First-principles data

## trigonal NbTiHfN3 [P3m1]
PBEsol results
lowest optical phonon at the zone centre (negative if imaginary): 128.7 cm⁻¹

## rhombohedral Al5Mo [R-3c], Zr_Mo center, 1 in every 8 substituted
HSE06 results
substitution energy: -0.01 eV

## LaPd4Sn2 [P42/mnm], (100) surface, 4.0 Å film
PBEsol results
density of states within about 0.2 eV of the Fermi level: 0.781 states/eV per atom

## HfWO4 [P4/nmm], (100) surface, 5.3 Å film
PBEsol results
remark: doubtful: the cells may differ in a second way, such as a distortion that only some of them made, so their differences needn't come from the stated change
density of states within about 0.2 eV of the Fermi level: 0.577 states/eV per atom

## tetragonal SnGe2 [I-4m2], (100) slab, 6.3 Å slab, dangling bonds saturated with H
PBEsol results
surface energy relative to the bulk and H2 molecules: 0.376 J/m²

## hexagonal ZnCoLa [P-62m], (10-10) slab, film thickness 12.1 Å
optPBE-vdW results
density of states within about 0.2 eV of the Fermi level: 0.590 states/eV per atom

## orthorhombic Al2ZnBa2 [Immm], (010) slab, film thickness 13.7 Å
EV93 results
density of states within about 0.2 eV of the Fermi level: 0.806 states/eV per atom

## 15R-zinc sulphide, Bi_Zn center (site 4 of 5), 1 in every 15 substituted
PBEsol results
substitution energy: 2.99 eV

## cubic RhCr2 [Fd-3m], substitutional vanadium impurity at the chromium site, 1 in every 16 substituted
r2SCAN+rVV10 results
density of states within about 0.4 eV of the Fermi level: 0.782 states/eV per atom

## cubic palladium diselenide [Pa-3], (001) slab, film thickness 6.2 Å
LDA results
work function: 5.42 eV
lab value: PdSe2 (puckered pentagonal layered, Pbca): work function 4.88 eV (film, 20 layers, Kelvin probe force microscopy)

## trigonal ordered Ga0.25Al0.75As [P3m1], V_As^{×} center (site 4 of 8), 64 atoms per supercell, pure elements as reference
r2SCAN results
defect formation energy: 4.21 eV

## LiLa2NbO6 [P21/c], (010) surface, 11.5 Å film
PBEsol results
ionization potential: 5.65 eV

## Y5Sc3As7P [R3m]
HSE06 results
volume: 22.7 Å³ per atom

## orthorhombic In2STe2 [Fdd2], Ne_i^{×} center, 30 atoms per supercell, pure elements as reference
LDA results
remark: doubtful: it includes the strain energy of another functional's geometry
defect formation energy: -0.01 eV

## orthorhombic copper metasilicate [Pmma]
rVV10 results
remark: not the ground state
calculated widest gap near the Fermi level: 1.247 eV
calculated gap between filled and empty levels: 0.481 eV
lab value: CuSiO3 (dehydrated dioptase, R-3): band gap 3.52 eV (powder, 300 K, UV-VIS reflectance)

## orthorhombic Al3FeSi2 [Pbcn], Zn_Si center, 1 in every 8 substituted
HSE06 results
substitution energy: 0.57 eV

## trigonal RhNaRb2Cl6 [P-3m1], (10-10) slab, film thickness 18.0 Å
PBEsol results
electron affinity: 3.49 eV

## MgHfCuZn [F-43m]
HSE06 results
density of states within about 0.2 eV of the Fermi level: 0.323 states/eV per atom
mean Fermi velocity: 7.915 10⁵ m/s

## YLi3As2, film, in (10-10) orientation,, thickness: approx. 11 Å, indexing: ordered cell
HSE06 results
ionization potential: 4.16 eV

## monoclinic V2NiSe6 [C2/m], nanosheet, 1 layer thick
vdW-DF-cx results
density of states within about 0.2 eV of the Fermi level: 0.299 states/eV per atom

## Ba2PdGe, (11-20) film, about 9 Å thick (on the ordered crystal's own axes), with Pt for the outermost Pd
PBEsol results
work function: 2.66 eV

## cubic Au4LaCa3 [Im-3m]
r2SCAN+SOC results
density of states within about 0.4 eV of the Fermi level: 0.598 states/eV per atom

## tetragonal ZnMgSiGeP4 [I-4]
HSE06 results
energy of formation: -0.37 eV per atom

## trigonal Ho2CF2 [P-3m1]
PBEsol results
largest spin moment on one atom: 3.780 μB